Formula	Space group	System	Functional	Remark	Result	experiment
RbAgZnSe2	C2/m	Pb substituting for Ag, 1 in 6	hybrid DFT (HSE06)	-	theoretical max. energy gap near EF 1.031 eV; theoretical occupied-unoccupied gap 0.949 eV; total spin moment per cell 1 μB; largest single-site spin moment (m_max) 0.323 μB	-
In3GaS4	Pm	neutral In vacancy (site 1 of 3), 32-atom cell	hybrid DFT (HSE06)	doubtful	theoretical max. energy gap near EF 0.968 eV	-
rhombohedral ordered In0.4Al0.6N	R3m	Er replacing In (site 2 of 2), 1 in 6	HISS	doubtful	theoretical max. energy gap near EF 2.992 eV; theoretical occupied-unoccupied gap 2.992 eV	-
monoclinic GaAlPSb	Pm	-	DFT (r2SCAN)	-	theoretical max. energy gap near EF 0.339 eV; theoretical occupied-unoccupied gap 0.339 eV	-
tetragonal TaAs	I41md	vanadium-on-Ta substitution, 1 out of 18	r2SCAN0	doubtful	theoretical max. energy gap near EF 0.469 eV; theoretical occupied-unoccupied gap 0.469 eV	-
rhombohedral KNa2YI6	R3	neutral missing Na atom (VNa) (site 1 of 2), supercell size: 30 atoms	DFT (r2SCAN)	-	theoretical max. energy gap near EF 3.737 eV; theoretical occupied-unoccupied gap 0.000 eV	-
ZnInGeN3	P21	Ga substituting for Ge, 1 in 6	TM	-	theoretical max. energy gap near EF 0.834 eV; theoretical occupied-unoccupied gap 0.000 eV	-
monoclinic Na2YScSe4	P2/m	-	DFT (PBEsol)	-	theoretical max. energy gap near EF 1.377 eV; theoretical occupied-unoccupied gap 1.377 eV	-
monoclinic In2Ga4P5Sb	Cm	neutral missing In atom (VIn) (next to 4 P), supercell size: 36 atoms	r2SCAN0	doubtful: the k-mesh, or the interpolation on it, may be too coarse	theoretical max. energy gap near EF 0.982 eV	-
cubic LiGaSi	F-43m	Al-on-Ga substitution (AlGa), 1 out of 16	DFT (r2SCAN)	-	theoretical max. energy gap near EF 0.319 eV; theoretical occupied-unoccupied gap 0.319 eV	-
triclinic Rb2K4Tl2SeCl7	P1	intermediate pair	r2SCAN+D3(BJ)-ATM	-	theoretical max. energy gap near EF 1.973 eV; theoretical occupied-unoccupied gap 1.973 eV	-
orthorhombic InBiTe	Pnma	Sb-on-Te substitution (SbTe), 1 out of 8	hybrid DFT (HSE06)	doubtful	theoretical max. energy gap near EF 0.663 eV; total spin moment per cell 0.000 μB; largest single-site spin moment (m_max) 0.000 μB	-
post-perovskite MgGeO3	-	Ti-on-Ge substitution (TiGe), 1 out of 6	HISS	-	theoretical max. energy gap near EF 5.305 eV; theoretical occupied-unoccupied gap 5.305 eV	undoped MgGeO3 (Pbca): optical gap 5.68 eV (polycrystal, 295 K, diffuse reflectance)
orthorhombic P	Amm2	-	HSEsol	-	theoretical max. energy gap near EF 1.437 eV; theoretical occupied-unoccupied gap 1.437 eV	P (A17, Cmce): band gap 0.3 eV
monoclinic Mg3CdZn3O7	Cm	-	HISS	-	theoretical max. energy gap near EF 3.731 eV; theoretical occupied-unoccupied gap 3.731 eV	-
delafossite AgAlO2	R-3m	-	MN12-SX	-	theoretical max. energy gap near EF 2.971 eV; theoretical occupied-unoccupied gap 2.971 eV	optical gap 3.6 eV (powder, diffuse reflectance)
tetragonal RbLiZnO2	I-4m2	Cd-on-Li substitution (CdLi), 1 out of 5	SG4	-	theoretical max. energy gap near EF 1.498 eV; theoretical occupied-unoccupied gap 0.000 eV	-
triclinic CuHgF5	P-1	Cd-on-Hg substitution (CdHg), 1 out of 4	MN15	doubtful	theoretical max. energy gap near EF 3.551 eV	-
orthorhombic InS	Pnnm	-	hybrid DFT (HSE06)	doubtful: it relaxed to a cell whose proportions differ from the given one's by over 8%	theoretical max. energy gap near EF 2.666 eV; theoretical occupied-unoccupied gap 2.666 eV	band gap 2.07 eV (β, orthorhombic, indirect)
monoclinic BaAg2SiS3Se	Cm	Br-on-Se substitution (BrSe), 1 out of 4	MS0	-	theoretical max. energy gap near EF 0.795 eV; theoretical occupied-unoccupied gap 0.000 eV	-
BaVO3Cl	Pnma	F substituting for O (2-fold site), 1 in 24	r2SCAN+D3(BJ)-ATM	doubtful	theoretical max. energy gap near EF 2.059 eV	-
Na2Ga2GeS6	Fdd2	neutral S vacancy (site 3 of 3), 44-atom cell	DFT-LDA	-	theoretical max. energy gap near EF 2.095 eV; theoretical occupied-unoccupied gap 2.095 eV	undoped Na2Ga2GeS6 (orthorhombic, Fdd2): band gap 3.29 eV
tetragonal GeSi7	I-42m	neutral F in an interstitial position (F_i), supercell size: 32 atoms	LAK	-	theoretical max. energy gap near EF 1.003 eV; theoretical occupied-unoccupied gap 0.000 eV	-
FeSi-type RuSi	P213	-	hybrid DFT (HSE06)	-	theoretical max. energy gap near EF 0.765 eV; theoretical occupied-unoccupied gap 0.765 eV	band gap 0.31 eV (activated resistivity)
tetragonal YScCu2O2Se2	P4mm	neutral missing Se atom (VSe) (site 1 of 2), supercell size: 32 atoms	RS-DDH	-	theoretical max. energy gap near EF 1.623 eV; theoretical occupied-unoccupied gap 1.623 eV	-
tetragonal Cd4SSeTe2	P-4m2	neutral H in an interstitial position (H_i), supercell size: 32 atoms	WC	-	theoretical max. energy gap near EF 0.511 eV; theoretical occupied-unoccupied gap 0.000 eV	-
orthorhombic Mg2TiSiN4	Pmn21	-	AM05	-	theoretical max. energy gap near EF 2.668 eV; theoretical occupied-unoccupied gap 2.668 eV	-
monoclinic BeP2	C2/c	Sc-on-Be substitution (ScBe) (site 2 of 2), 1 out of 8	hybrid DFT (HSE06)	-	theoretical max. energy gap near EF 1.002 eV; theoretical occupied-unoccupied gap 0.000 eV	-
tetragonal Cs2Ca2PAs	P4mm	-	DFT (r2SCAN)	-	theoretical max. energy gap near EF 1.947 eV; theoretical occupied-unoccupied gap 1.947 eV	-
orthorhombic HgZn3Te4	Pmm2	-	hybrid DFT (HSE06)	-	theoretical max. energy gap near EF 1.466 eV; theoretical occupied-unoccupied gap 1.466 eV	-
orthorhombic K3Ta2NbO9	Cmmm	neutral missing Ta atom (VTa), supercell size: 30 atoms	DD-RSH-CAM	doubtful	theoretical max. energy gap near EF 1.584 eV	-
cubic SrTiO3	Pm-3m	-	WC	-	theoretical max. energy gap near EF 1.832 eV; theoretical occupied-unoccupied gap 1.832 eV	band gap 3.2 eV (cubic perovskite)